Simulation summary

HSE06 gives Ba8 N24 Se1 W7 in P1 a ΔE_f of -0.5 eV atom⁻¹.
In experiments on Hg1 Se4 Sn1 Tl2 (I-42m), the band gap is 1.26 eV. HSE06 gives Hg1 Se4 Sn1 Tl2 in I4̄2m a theoretical direct gap E_g^dir of 1.13 eV.
r2SCAN predicts that a (331)-oriented Ga16 Hf6 Rh7 surface in Fm3̄m has a γ_surf of 1.6 J/m2.
r2SCAN predicts that O4 Pb1 Zr1 in P2₁2₁2 has a volume of 13 Å³/atom.